## orthorhombic Bi3 I2 O4 Rb1 [No. 38]
r²SCAN results
energy above hull: 41 meV/atom
cohesive energy: 3.44 eV/atom
density: 7.15 g/cm³
formation energy with spin-orbit coupling: -1.164 eV/atom

## Li2AgAlF6 [R3]
HSE06 results
computed band gap: 5.4 eV

## tetragonal Bi1 Nb1 Pd6 [No. 123]
r²SCAN results
field gradient Vzz (Nb): -0.20 ×10²¹ V/m²
field gradient's asymmetry (Nb): 0.00
quadrupole coupling size (Nb): 1.56 MHz
highest NQR line (Nb): 0.260 MHz
field gradient Vzz (Bi): 2.70 ×10²¹ V/m²
field gradient's asymmetry (Bi): 0.00

## monoclinic C10H10N4O4S2 [No. 14]
r2SCAN+rVV10 results
electron density of states mass: 6.9 m_e
effective density of conduction states at 300 K: 4.5e+20 per cm³
distance to the next conduction band: 0.00 eV
hole mass: 5.8 m_e
hole density of states mass: 8.2 m_e
effective density of valence states at 300 K: 5.9e+20 per cm³

## monoclinic Mg1 O4 W1 [No. 15]
HSE06 results
computed band gap: 5.3 eV
measured: Mg1 O4 W1 (P2/c): optical gap = 4.17 eV (at an unstated temperature, by ultraviolet–visible spectroscopy, on a sample made by solid-state reaction)

## orthorhombic Ga2 Mg1 Zn1 [No. 62]
r²SCAN results
volume: 17 Å³ per atom

## YRh2Zn [P4/mmm]
r²SCAN results
width of hyperbolic range: 0.00 eV
mean interband ε2 from 800 to 2500 nm: 17

## Sr2IrPtGa4 [Amm2]
r²SCAN results
volume: 22 Å³ per atom

## tetragonal Br6 Ge1 Sn1 Sr1 [No. 102], 119Sn Mössbauer spectroscopy
r2SCAN+rVV10 results
isomer shift against CaSnO3 or SnO2 (Sn): 4.21 mm/s
quadrupole splitting (Sn): 0.17 mm/s
field gradient Vzz (Sn): -2.06 ×10²¹ V/m²
field gradient's asymmetry (Sn): 0.11

## K2VCl6 [Immm]
HSE06 results
computed band gap: 2.2 eV

## rhombohedral Ba4 O12 Re1 Sc1 W1 [No. 160]
r²SCAN results
electrons per atom (filled shells, Ba 5p): 5.9
band centre from the valence band top (filled shells, Ba 5p): -10.46 eV
electrons per atom (filled shells, Sc 3d): 1.3
band centre from the valence band top (filled shells, Sc 3d): -2.32 eV
electrons per atom (filled shells, W 5d): 3.1
band centre from the valence band top (filled shells, W 5d): -3.82 eV

## monoclinic Ba3 Ni2 Sb4 [No. 12]
r2SCAN+rVV10 results
plasma frequency: 2.73 eV
rms Fermi velocity: 4.28 ×10⁵ m/s
resistivity times mean free path: 29.5 ×10⁻¹⁶ Ω m²
lowest plasma frequency: 1.10 eV
highest plasma frequency: 3.86 eV
resistivity times mean free path along best axis: 14.8 ×10⁻¹⁶ Ω m²

## La2Au5Si3 [Ibam]
r²SCAN results
width of hyperbolic range: 0.00 eV
mean interband ε2 from 800 to 2500 nm: 35

## CoRhTe4 [P21/c]
r²SCAN results
field gradient Vzz (Co): -2.76 ×10²¹ V/m²
field gradient's asymmetry (Co): 0.66
quadrupole coupling size (Co): 28.0 MHz
highest NQR line (Co): 5.72 MHz
field gradient Vzz (Rh): -4.17 ×10²¹ V/m²
field gradient's asymmetry (Rh): 0.35

## cubic Co1 Ni1 Sn1 Ti1 [No. 216]
r²SCAN results
formation energy: -0.4 eV per atom

## tetragonal Bi2 Br1 O4 Tm1 [No. 123]
r²SCAN results
electrons per atom (filled shells, Tm 5d): 1.1
band centre from the valence band top (filled shells, Tm 5d): -3.18 eV
electrons per atom (filled shells, Bi 6s): 1.7
band centre from the valence band top (filled shells, Bi 6s): -8.33 eV
electrons per atom (filled shells, Bi 6p): 1.4
band centre from the valence band top (filled shells, Bi 6p): -3.55 eV